Compound & Symmetry & System & Theory & Remark & Result & experimental value \\
\hline
HgSeSnTe & Ima2 & - & SevenNet-0 (machine-learned potential) & - & V/N 30.0 Å³ per atom & - \\
AuPdSn$_2$ & P$\bar{3}$m1 & - & PBEsol & - & formation energy per atom -0.41 eV/atom & - \\
BiInPd$_2$ & Pmn2$_1$ & - & r2SCAN & - & D(E) averaged from about 0.2 eV below to about 0.2 eV above E$_F$ 0.412 states/eV per atom & - \\
BiIMn$_2$ & P3m1 & - & PBE & - & D$_{calc}$ 6.939 g/cm3; lattice parameter a 4.278 Å; c-axis lattice parameter 6.731 Å; avg. NN distance at the I site (6 neighbors) 3.159 Å & - \\
CdO$_6$Rb$_2$Se$_2$ & R$\bar{3}$m & - & MACE-MPA-0 (machine-learned potential) & - & V/N 18.2 Å³ per atom & volume 17.07 Å³/atom (298 K, diffraction) \\
NaCl-type SeSn & - & ε$_{biax}$ = -2.4% in the (110) plane & rSCAN & - & ΔE vs. the undeformed cell 10.91 meV atom⁻¹; avg. in-plane stress (+ = tension) -2.756 GPa & - \\
As$_2$Nb$_3$P$_2$Ta & Cm & ε$_{biax}$ = +1% in the (001) plane & PBEsol & doubtful & D(E) averaged from about 0.2 eV below to about 0.2 eV above E$_F$ 0.166 states/eV per atom & - \\
MoNTi & C2 & - & LDA & doubtful: it includes the strain energy of another functional's geometry & configurational energy (I$\bar{4}$m2 ordering taken as zero) -16.79 meV atom⁻¹ & - \\
Na2Hg2CTe & P-6m2 & on the lattice of Na2Hg2CSe & vdW-DF-cx & doubtful: it relaxed to a cell whose proportions differ from the given one's by over 8% & D(E) averaged from about 0.2 eV below to about 0.2 eV above E$_F$ 0.377 states/eV per atom & - \\
BaSrTiSnO6 & Pmmm & +2.4% biaxial strain in the (100) plane, other dimensions held & PET-MAD-S 1.6 (machine-learned potential) & - & ΔE vs. the undeformed cell 17.72 meV atom⁻¹; avg. in-plane stress (+ = tension) 8.511 GPa & - \\
tetragonal BaO$_2$ & - & - & GW (G0W0 from PBE) & - & calculated direct band gap 3.971 eV & - \\
wurtzite GaAs & P63mc & - & MACE-MPA-0 (machine-learned potential) & - & formation energy per atom -0.35 eV/atom & GaAs (F-43m): formation enthalpy -17 kcal/mol (298 K) \\